{"compound": "Ba₂Zn₂SiIn", "space_group": "P-6m2", "method": "r²SCAN", "atomic volume [Å³/atom]": 29.8}
{"compound": "Hf6TeSe3", "space_group": "Amm2", "system": "+1.5% biaxial strain in the (001) plane", "method": "HSE06+D3(BJ)", "atomic volume [Å³/atom]": 21.0}
{"compound": "FrLi₃S₂", "space_group": "P-3m1", "system": "under biaxial strain of +2% in the (10-10) plane", "method": "r²SCAN", "atomic volume [Å³/atom]": 34.4}
{"compound": "Ca₂PdNiZn", "space_group": "Imm2", "system": "at 20 GPa", "method": "PET-MAD-S 1.6 (machine-learned potential)", "atomic volume [Å³/atom]": 16.3}
{"compound": "Mg₃Ir₂RhSn₃", "space_group": "P-62m", "method": "SG4", "atomic volume [Å³/atom]": 17.6}
{"compound": "CaC2", "space_group": "P42/mnm", "method": "r²SCAN+rVV10", "atomic volume [Å³/atom]": 17.0, "measured": "CaC2 (P-1): volume 16.32 Å³/atom (diffraction)"}
{"compound": "Cu2HgSnS2Te2", "space_group": "Fmm2", "method": "MACE-MPA-0 (machine-learned potential)", "atomic volume [Å³/atom]": 26.4}
{"compound": "HfSiC₂", "space_group": "P6₃mc", "method": "r²SCAN", "atomic volume [Å³/atom]": 13.1}
{"compound": "Hf₂MoSiC₄", "space_group": "P3m1", "method": "AM05", "atomic volume [Å³/atom]": 13.5}
{"compound": "NaAg3Sr2S4", "space_group": "Cm", "method": "r²SCAN", "atomic volume [Å³/atom]": 22.7}
{"compound": "Ti₃Mo₂Zn", "space_group": "Cmmm", "method": "MACE-MPA-0 (machine-learned potential)", "atomic volume [Å³/atom]": 15.8}
{"compound": "Ca5VO6", "space_group": "C2/m", "system": "+2% uniaxial strain along [010]", "method": "r²SCANh", "remark": "not the ground state", "atomic volume [Å³/atom]": 13.1}
{"compound": "Sc₂AgGa₃", "space_group": "Pmm2", "method": "r²SCAN", "atomic volume [Å³/atom]": 18.0}
{"compound": "rock salt ZnO", "method": "optB88-vdW", "atomic volume [Å³/atom]": 10.0, "measured": "ZnO (P63mc): volume 11.90 Å³/atom (293 K, diffraction)"}
{"compound": "ordered MgBr₀.₅I₁.₅", "space_group": "Pm", "method": "PET-OMAD-S+D3(BJ) (machine-learned potential)", "atomic volume [Å³/atom]": 29.5}
{"compound": "bct Si", "space_group": "I4/mmm", "method": "r²SCAN", "atomic volume [Å³/atom]": 21.2, "measured": "Si (Fd-3m): volume 20.02 Å³/atom (298 K, diffraction)"}
{"compound": "ordered Mg₀.₇₅Cd₀.₂₅Te", "space_group": "P-43m", "system": "under uniaxial strain of -0.5% in the [111] direction", "method": "r²SCAN", "atomic volume [Å³/atom]": 34.0}
{"compound": "Sc₂SnSeS₃", "space_group": "Cm", "method": "HSE06", "atomic volume [Å³/atom]": 24.7}
{"compound": "RhSc₃S₆", "space_group": "R-3", "method": "WC", "atomic volume [Å³/atom]": 19.1}
{"compound": "In₂NP", "space_group": "P3m1", "system": "under biaxial strain of +1.5% in the (0001) plane", "method": "HSEsol", "atomic volume [Å³/atom]": 20.1}
{"compound": "ordered In₀.₅GaAl₀.₅NAs", "space_group": "Pm", "method": "HSE06", "atomic volume [Å³/atom]": 17.3}
{"compound": "BaSe₃", "space_group": "P-42₁m", "system": "under uniaxial strain of +2.4% in the [100] direction", "method": "r²SCAN", "atomic volume [Å³/atom]": 29.2, "measured": "unstrained BaSe3 (P-421m): volume 28.15 Å³/atom (diffraction)"}
{"compound": "Zr₄O", "space_group": "Pm-3m", "method": "HSE06", "atomic volume [Å³/atom]": 18.7}
{"compound": "BeHF", "space_group": "I2₁2₁2₁", "method": "MS1", "atomic volume [Å³/atom]": 10.8}